MoGe2 in Pnma, +3% uniaxial strain along [001], other dimensions held by PBE -> computed band gap 0.0 eV; vs experiment: unstrained MoGe2 (phase not stated): band gap 0 eV (metallic, no gap)
GaVTe₄ in P-6m2, hexagonal by r2SCAN+rVV10 -> computed band gap 0.0 eV
SnSi5C6 in R3, +0.8% biaxial strain in the (0001) plane by GFN1-xTB (tight binding) -> computed band gap 2.9 eV
w-BN, uniaxial strain ∥ [0001]: +2% by PBE -> computed band gap 5.2 eV; vs experiment: unstrained BN (hexagonal, P63/mmc): band gap 6.0 eV
Ba₂ZrTiO₆ in I4mm, tetragonal, in the Pb₂ZrTiO₆ lattice by PBEsol+U -> computed band gap 2.5 eV; vs experiment: unstrained Ba2ZrTiO6 (alloy, Pm-3m): band gap 3.3 eV (diffuse reflectance)
Al3AsSb2 in P3m1 by GW (G₀W₀@PBE) -> computed band gap 0.9 eV
SrAuAs in P6₃/mmc, hexagonal by vdW-DF-C09 -> computed band gap 0.0 eV
GaAlN₂ in P3m1, trigonal by GW (G₀W₀@PBE) -> computed band gap 4.5 eV